DFT-PBEsol run on TaNbN2 (#164), neutral V_Ta center, 32-atom cell, chemical potentials of the pure elements finished: defect formation energy = 1.77 eV
DFT (r2SCAN) run on TaNbC2(10-10) surface (#166), d_slab = 5.4 Å finished: work function = 4.13 eV
DFT (LDA) run on In2SeS (P3m1), sheet, 3 layers (remark: doubtful) finished: ionization energy = 6.03 eV
DFT (LDA) run on Cd2AsBr (#160), 2D form, 4L (remark: doubtful) finished: work function = 4.94 eV
DFT (LDA) run on GeSi5N8 (#82), neutral V_Si center (site 2 of 2), cell size N_atoms = 28 finished: theoretical widest gap near the Fermi level = 2.961 eV, theoretical gap between filled and empty levels = 0.000 eV
DFT-PBE run on V2CSi(11-20) surface (#166), d_slab = 4.3 Å finished: work function = 3.99 eV
hybrid DFT (HSE06) run on BN (boron nitride) (#187), 2D form, 3L finished: ionization energy = 6.60 eV
DFT (LDA) run on Ta (tantalum), (111) thin film, film thickness ~13 Å finished: work function = 4.28 eV
DFT (LDA) run on Si2GeSn(11-20) surface (#160), 8.1-Å-thick slab passivated with hydrogen finished: electron affinity = 3.53 eV
rev-vdW-DF2 run on In5PAs4(100) surface (#82), d_slab = 19.1 Å finished: ionization energy = 4.52 eV
DFT-PBE run on LuZrPt2Au2 (#8) finished: mean distance from Au to its 10 nearest neighbours = 2.950 Å, mean distance from Pt to its 10 nearest neighbours = 2.934 Å
DFT-PBEsol run on Nb2CP (P63/mmc), O substituting for C, 1 in 8 finished: substitution energy = -1.18 eV
HSE06+D3(BJ) run on Bi2Te3 (bismuth telluride) (#166), 2D form, 3L finished: ionization energy = 5.15 eV; vs measured: Bi2Te3 (R-3m): ionisation energy = 5.3 eV (photoemission threshold)
DFT (r2SCAN) run on V (vanadium) (#229), neutral vanadium self-interstitial, cell size N_atoms = 32 finished: density of states within about 0.4 eV of the Fermi level = 1.268 states/eV per atom
MACE-MPA-0+D3(BJ) (machine-learned potential) run on In2AlGaS2Se2 (Pm) finished: volume = 25.8 Å³/atom
DFT-PBE run on HfTi3Si2Ge2 (#69) finished: density of states within about 0.4 eV of the Fermi level = 0.629 states/eV per atom
DFT-PBE run on SnSi3 (#160), P_Si center (next to 4 Si), 1-in-21 replacement finished: lattice constant a = 4.081 Å, lattice constant c = 19.92 Å, mean distance from the doped site to its 4 nearest neighbours = 2.432 Å, change in volume per atom = -0.127 %
DFT-PBE run on TaWO4(100) surface (#65), d_slab = 10.5 Å finished: work function = 4.04 eV
r²SCAN0 run on MgZn2O3 (#186) finished: theoretical widest gap near the Fermi level = 4.079 eV, theoretical gap between filled and empty levels = 4.079 eV; vs measured: MgZn2O3 (alloy, P63mc): band gap = 3.99 eV (film, optical transmission)
PBE+D3 run on zinc-blende InP (F-43m), (110) surface, 6.3 Å film finished: theoretical band gap = 0.73 eV; vs measured: bulk InP (cubic, F-43m): band gap = 1.34 eV (293 K)
DFT-PBEsol run on face-centered cubic tin(110) surface, d_slab = 8.4 Å finished: density of states within about 0.2 eV of the Fermi level = 0.647 states/eV per atom
hybrid DFT (HSE06) run on Si5Ge3 (P-43m) finished: theoretical band gap = 1.06 eV
DFT-PBE run on Nb4CN3 (#8), neutral V_Nb center (next to 1 C and 5 N), cell size N_atoms = 24 finished: density of states within about 0.4 eV of the Fermi level = 0.362 states/eV per atom
r²SCAN+D3(BJ) run on Cs3RbF4 (Pm-3m), neutral F vacancy (next to 6 Cs), 32-atom cell finished: net spin moment of the cell = 1 μB, largest spin moment on one atom = 0.023 μB
PBE0@PBE run on WMoS4 (#59), 2D form, 1-layer finished: theoretical smallest direct gap = 2.981 eV; vs measured: bulk WMoS4 (alloy, P63/mmc): smallest direct gap = 1.92 eV (80 K, reflectance)
rev-vdW-DF2 run on RuIr (#166) (remark: doubtful: it includes the strain energy of another functional's geometry) finished: energy of formation = 0.00 eV/atom
AM05 run on WZ aluminum arsenide, Te_As center, 1-in-18 replacement (remark: doubtful: it includes the strain energy of another functional's geometry) finished: substitution energy = 1.18 eV
DFT-PBEsol run on 6H-germanium carbide (#186), neutral Ge_i center, C-rich limit, 36-atom supercell (remark: doubtful: it includes the strain energy of another functional's geometry) finished: defect formation energy = 6.95 eV
PET-OMat-S (machine-learned potential) run on RuAl2 (#70), Cd_Al center, 1-in-16 replacement finished: substitution energy = 1.86 eV
HSE06@PBE run on MgLiP (P-62m), (10-10) surface, 17.0 Å film finished: theoretical smallest direct gap = 1.480 eV
PBE+D3(BJ) run on TaW3S4Se4 (#156) finished: lattice constant a = 3.253 Å, lattice constant c = 24.80 Å
DFT (LDA) run on SiGe (#156), Bi_Ge center (next to 4 Si), 1-in-16 replacement (remark: doubtful: it includes the strain energy of another functional's geometry) finished: substitution energy = 1.52 eV